compound & space group & system & method & remark & result & experimental value \\
\hline
SrPdGa2 & R-3m & (11-20) surface, 6.5 Å film & PBEsol & - & surface formation energy 0.99 J/m² & - \\
SnMn4O8 & C2/m, no. 12 & sulfur on the oxygen site (site 2 of 3), site fraction 1/16 & LDA & not the ground state & cell spin magnetic moment 32 Bohr magnetons; maximum local spin moment 3.902 Bohr magnetons & - \\
YSeF & P63/mmc, no. 194 & - & r2SCAN & - & volume 18.3 Å³/atom & YSeF (Pnma): volume = 21.28 Å³/atom (diffraction) \\
Ga2AuPd2 (100) & P4/mbm, no. 127 & d_slab = 10.7 Å & mTASK & doubtful & D(E) averaged from about 0.2 eV below to about 0.2 eV above EF 0.402 states/eV per atom & - \\
CuIrLa & C2/m, no. 12 & neutral interstitial hydrogen, supercell size: 36 atoms & r2SCAN & - & D(E) averaged from about 0.4 eV below to about 0.4 eV above EF 0.486 states/eV per atom & - \\
Sr2P (11-20) & R-3m, no. 166 & d_slab = 6.7 Å & HISS & - & D(E) averaged from about 0.2 eV below to about 0.2 eV above EF 0.529 states/eV per atom & - \\
rutile VO2 (110) & P42/mnm, no. 136 & d_slab = 12.8 Å & HSE06 & - & ionisation energy 7.07 eV & - \\
TlSbF6 (100) & C2/m, no. 12 & d_slab = 3.8 Å & PBEsol & - & computed band gap 4.75 eV & - \\
Au3Sn2Sb & C2/c & (010) surface, 8.5 Å film & PBEsol & - & workfunction 4.52 eV & - \\
Ge2TeS2 & Cc, no. 9 & neutral sulfur vacancy (2-fold site), 30-atom supercell, elemental reference states & PBEsol & - & ΔEf 1.08 eV & - \\
Ti3CoRu2Si3 & Amm2 & - & HSE06 & doubtful: the average over energy may be far from the value at the Fermi level itself, and can even change the other way & D(E) averaged from about 0.4 eV below to about 0.4 eV above EF 0.362 states/eV per atom & - \\
Sr2Pd4InGa & C2/c & - & r2SCAN & - & volume 22.9 Å³/atom & - \\